Simulation summary

Compound & Symmetry & Case & Functional & Remark & Computed band-gap energy [eV] & experiment \\
\hline
rhombohedral Ga$_{3}$N$_{2}$P & No. 146 & - & LAK & - & 0.88 & - \\
cubic Ba$_{2}$MgSO$_{6}$ & No. 225 & - & DFT-LDA & - & 1.77 & - \\
AuCd-type MoPt & - & biaxially strained by -1.5% in the (001) plane & DFT (PBEsol) & - & 0.00 & - \\
Mg3Nb2O8 & C2/m & -3% uniaxial strain along [100] & DFT (PBEsol) & - & 4.37 & - \\
triclinic C$_{8}$H$_{12}$O$_{4}$ & No. 2 & under 6 GPa & DD-r2SCANH & - & 6.71 & - \\
Na2AuCoO4 & Pm & at 6 GPa & DD-r2SCANH & - & 3.71 & - \\
cubic Nb$_{3}$Ag & No. 223 & - & optB88-vdW & - & 0.00 & Nb3Ag (phase not stated): band gap 0 eV (a metal, no gap) \\
rhombohedral Pb$_{2}$SiC & No. 160 & under 1 GPa & HSE06 hybrid DFT & - & 0.00 & - \\
tetragonal La$_{5}$CoSn & No. 123 & under biaxial strain of -3.6% in the (001) plane, other dimensions fixed & DFT-LDA & - & 0.00 & - \\
h-BN-type ZnO & P63/mmc & - & PBEsol+SOC & - & 0.90 & ZnO (phase not stated): band gap 3.25 eV (host of activated phosphor) \\
3R-InSe & - & biaxially strained by +2.4% in the (10$\bar{1}$0) plane & evGW0@r2SCAN & - & 1.47 & unstrained InSe (γ, R3m): band gap 1.25 eV (single crystal, 298 K, PL peak energy, exfoliated multilayer flake about 20 nm thick, photoluminescence) \\
orthorhombic NbCrMo$_{4}$ & No. 65 & - & DFT (PBEsol) & - & 0.00 & - \\
monoclinic NbMoTi$_{4}$Si$_{2}$C$_{8}$ & No. 6 & - & DFT (PBEsol) & - & 0.00 & - \\
trigonal Pb$_{2}$Cd$_{6}$S$_{7}$Se & No. 156 & - & r2SCAN0 & - & 2.77 & - \\
rhombohedral ordered Hf$_{0.75}$Zr$_{0.25}$S$_{2}$ & No. 166 & under uniaxial strain of +1.2% in the [1$\bar{1}$00] direction & HSE06+D3 & - & 1.82 & - \\
orthorhombic MnFePdNi & No. 47 & - & DFT (PBEsol) & - & 0.00 & - \\
rhombohedral PbZnSSe & No. 160 & under 0.5 GPa & optPBE-vdW & - & 0.31 & - \\
tetragonal Hf$_{3}$Mn$_{2}$Ag & No. 123 & under 10 GPa & HSEsol & - & 0.00 & - \\
cubic CsNa$_{2}$As & No. 225 & - & r2SCAN0 & - & 2.32 & - \\
NbRuCoGa & F-43m & - & HSE06 hybrid DFT & - & 0.00 & - \\
hexagonal Hf$_{2}$MnCo$_{3}$ & No. 194 & - & DFT-LDA & not the ground state & 0.00 & - \\
tetragonal MnFe$_{2}$Co & No. 139 & - & HISS & doubtful: it relaxed to a cell whose proportions differ from the given one's by over 8% & 0.00 & - \\
tetragonal NbRu$_{4}$Mo$_{5}$ & No. 123 & - & r2SCAN meta-GGA & - & 0.00 & - \\
orthorhombic ZrO$_{2}$ & No. 60 & - & DFT (PBEsol) & - & 4.32 & ZrO2 (P21/c): band gap 5.5 eV \\
cubic NaCaTlSn & No. 216 & - & r2SCAN meta-GGA & - & 0.23 & - \\
monoclinic VWGe$_{4}$ & No. 12 & - & DFT (PBEsol) & - & 0.00 & - \\
monoclinic C$_{6}$H$_{6}$BFO$_{2}$ & No. 14 & biaxially strained by +1% in the (010) plane & HSE06+D3 & - & 4.93 & - \\
tetragonal Pt$_{4}$CuAl$_{5}$ & No. 123 & - & HSE06 hybrid DFT & - & 0.00 & - \\
Ag5In2 & P-1 & on the lattice of Ag5Al2 & DFT (PBEsol) & - & 0.00 & - \\
Ti3STe5 & P3m1 & +3% biaxial strain in the (0001) plane, other dimensions held & HSE06+D3(BJ) & - & 0.00 & - \\
monoclinic Zr$_{3}$Pt$_{2}$Si$_{4}$ & No. 12 & - & HSE06 hybrid DFT & - & 0.00 & - \\
tetragonal BaSb$_{5}$O$_{8}$ & No. 83 & - & DFT-LDA & - & 0.00 & - \\